Compound  Space group  Case  Functional  Computed band gap Eg [eV]  expt.
ScGaAl2N4  Cm  -  hybrid DFT (HSE06)  4.49  -
Mg2Pb2P3As  C2  on the lattice of Mg2Sn2P3As  SCAN0  1.95  -
ordered Sn0.125Si0.875  #115  in the GeSi7 lattice  DFT (r2SCAN)  0.30  -
BiHgBaNa  #216  +1.5% (111) biaxial strain, out-of-plane dimension fixed  hybrid DFT (HSE06)  1.05  -
Ta2Bi4O11  #2  -  M05  4.93  -
ZnNi2Hf  #123  -  MS0  0.00  -
MnC18N5H16O4  P-1  +4.5% uniaxial strain along [001]  LDA+U  1.65  -
Ni2BC  #2  -  hybrid DFT (HSE06)  0.00  -
TiNb5NiPt  Pmm2  -  BEEF-vdW  0.00  -
NiCoFe2Ge8  #71  (010) plane strained biaxially by -1.6%  hybrid DFT (HSE06)  0.00  -
ZnMnIn2F6  #225  -  PBEsol+DMFT  3.50  -
IrTiO3  #161  -  EV93  0.00  -
CaAuAs  P-6m2  -  HSE12  0.00  -
HfNi2Al5  I4/mmm  -3% biaxial strain in the (001) plane  optB88-vdW  0.00  -
NaBrF2  #166  under 10 GPa pressure  SCAN+rVV10  1.10  -
LaAgW2O8  I-4  +1% uniaxial strain along [110]  hybrid DFT (HSE06)  4.75  -
Ni2AuCuSn4  P-3m1  -  HSE12s  0.00  -
C8H6N2O2S4  #2  -  HISS  2.29  -
SrTaNO2  Ima2  -4.5% biaxial strain in the (001) plane  DFT-PBEsol  0.91  unstrained SrTaNO2 (I4/mcm): band gap 2.1 eV
Rb2NiBrCl2I  Amm2  -  M08-SO  5.55  -
ordered Ta0.5Nb0.5S2  #164  +2% (0001) biaxial strain, out-of-plane dimension fixed  HSE06+D3(BJ)  0.00  -
Pt4Pd2Co  #160  -  SOGGA  0.00  -
As4GeS8  #216  under 1.5 GPa pressure  DFT (r2SCAN)  1.04  -
AgAlO2  P63/mmc  +1.2% biaxial strain in the (11-20) plane  DFT (r2SCAN)  1.76  AgAlO2 (Pna21): optical gap 2.95 eV (at an unstated temperature, on a powder)